DFT results

tetragonal RuZr2Ge2 [P4/mbm], uniaxial [110] strain of -0.5% / r2SCAN+SOC / density of states within about 0.2 eV of the Fermi energy: 0.303 states/eV per atom / strain energy E_s: 0.375 meV/atom / σ (uniaxial, tension positive): -1.342 GPa
hcp Ru, uniaxial [11-20] strain of +0.75% / DFT-r2SCAN / density of states within about 0.2 eV of the Fermi energy: 0.788 states/eV per atom / mean Fermi velocity ⟨v_F⟩: 6.651 10⁵ m/s / strain energy E_s: 1.144 meV/atom / σ (uniaxial, tension positive): 3.815 GPa
monoclinic WNb3Te2S2Se4 [Pm] / DFT (LDA) / density of states within about 0.4 eV of the Fermi energy: 0.650 states/eV per atom
tetragonal Mn2TmGe2 [I4/mmm], +3% biaxial strain parallel to (110), zero out-of-plane strain / HSE03 / density of states within about 0.2 eV of the Fermi energy: 0.298 states/eV per atom / degree of spin polarisation around E_F: -41.20 % / highest spin magnetic moment among all atomic sites: 3.767 μ_B [observed: unstrained Mn2TmGe2 (I4/mmm): ordered moment = 6.63 μB (polycrystal, for Tm, 2 K, neutron powder diffraction)]